Task: estimate the MS-PBEl result for cubic ZnCoIrZr in F-43m (remark: doubtful: it includes the strain energy of another functional's geometry).
Answer: formation energy -0.47 eV/atom

Q: What does RPA@r²SCAN give for Mo6SbAs in Pm-3?
A: The formation energy is 0.01 eV/atom.

Task: estimate the LDA result for rhombohedral InAg4 in R-3m (remark: doubtful: it includes the strain energy of another functional's geometry).
Answer: formation energy 0.06 eV/atom

Task: estimate the PBEsol result for Sc2TiRh3 in P4/mmm.
Answer: formation energy -0.92 eV/atom

Q: What does LDA give for hexagonal Sn3AgPd5 in P6_3/mcm (remark: doubtful: it includes the strain energy of another functional's geometry)?
A: The formation energy is -0.44 eV/atom.

Task: estimate the LDA result for monoclinic In2Al6As6BiSb in Cm (remark: doubtful: it includes the strain energy of another functional's geometry).
Answer: formation energy -0.25 eV/atom

Q: What does r2SCAN give for trigonal In2CuNi2 in P-3m1?
A: The formation energy is -0.06 eV/atom.

Task: estimate the revTPSS result for NiPd2Si4 in C2/m (remark: doubtful: it includes the strain energy of another functional's geometry).
Answer: formation energy -0.40 eV/atom

Q: What does PBEsol give for monoclinic Li2MgSiSe2S2 in C2?
A: The formation energy is -1.06 eV/atom.

Q: What does RPA@r²SCAN give for hexagonal WV3B8 in P6/mmm?
A: The formation energy is -0.56 eV/atom.

Task: estimate the PET-OMAD-S (machine-learned potential) result for AuCuGe4P4 in P2/c.
Answer: formation energy 0.11 eV/atom

Q: What does MACE-MPA-0 (machine-learned potential) give for orthorhombic Ni3CoFe4B4 in Amm2?
A: The formation energy is -0.26 eV/atom.

Q: What does PBEsol give for ScIn2N3 in P3m1?
A: The formation energy is -0.60 eV/atom.

Task: estimate the HSE06+D3(BJ) result for orthorhombic ReMo2TaSe8 in Pmm2.
Answer: formation energy -0.67 eV/atom

Q: What does SevenNet-l3i5 (machine-learned potential) give for monoclinic Bi4Mn4CaBa in Pm (remark: not the ground state; doubtful: it relaxed to a cell whose proportions differ from the given one's by over 8%)?
A: The formation energy is -0.09 eV/atom.

Q: What does LDA give for trigonal La2CaTe3 in P-3m1 (remark: doubtful: it includes the strain energy of another functional's geometry)?
A: The formation energy is -1.64 eV/atom.

Task: estimate the N12 result for orthorhombic Ti2BN in Cmcm (remark: doubtful: it includes the strain energy of another functional's geometry).
Answer: formation energy -1.36 eV/atom

Task: estimate the PBEsol result for Nb5Se4 in I4/m.
Answer: formation energy -0.77 eV/atom

Task: estimate the SG4 result for orthorhombic Ga2Al2La3 in Immm.
Answer: formation energy -0.51 eV/atom

Task: estimate the LDA result for tetragonal Sr2Ba2P2O in I4/mmm.
Answer: formation energy -1.71 eV/atom

Task: estimate the PBEsol result for L12 Pt3Zr in Pm-3m.
Answer: formation energy -1.06 eV/atom
As measured, Pt3Zr (P63/mmc) has a formation enthalpy of -552 kJ/mol (298 K).

Task: estimate the MACE-MPA-0 (machine-learned potential) result for cubic BiTa3Cs4O12 in Im-3m.
Answer: formation energy -2.19 eV/atom

Task: estimate the PBEsol result for orthorhombic Nb3TaO8F4 in Pmm2.
Answer: formation energy -2.92 eV/atom

Q: What does r²SCAN+D3(BJ) give for orthorhombic CuY2Se in Cmcm?
A: The formation energy is -1.17 eV/atom.

Q: What does rMS-RPBEl give for trigonal Nb2Se3 in P3m1 (remark: doubtful: it includes the strain energy of another functional's geometry)?
A: The formation energy is -0.74 eV/atom.

Q: What does PBEsol give for KH2MnPO5 in Pmn21 (remark: not the ground state)?
A: The formation energy is -1.81 eV/atom.

Q: What does PET-OMat-S (machine-learned potential) give for orthorhombic Ag2Au2Ti5Zr3 in Imm2?
A: The formation energy is -0.22 eV/atom.

Task: estimate the r²SCAN+D3(BJ)-ATM result for trigonal Al3GaN3As in P3m1.
Answer: formation energy -0.83 eV/atom

Q: What does PBEsol give for Li2AgAsSe4 in I-42m?
A: The formation energy is -0.46 eV/atom.

Task: estimate the MACE-MPA-0 (machine-learned potential) result for rhombohedral CsO3Br in R3m.
Answer: formation energy -0.85 eV/atom
When CsO3Br (R3m) is measured, the formation enthalpy is -376 kJ/mol (298.15 K, National Bureau of Standards evaluation of thermochemical measurements).

Task: estimate the r2SCAN result for tetragonal In8Zn in I4/mmm (remark: doubtful: it includes the strain energy of another functional's geometry).
Answer: formation energy 0.05 eV/atom

Task: estimate the vdW-DF3-opt1 result for orthorhombic La2STe2 in Cmc2_1 (remark: doubtful: it includes the strain energy of another functional's geometry).
Answer: formation energy -1.84 eV/atom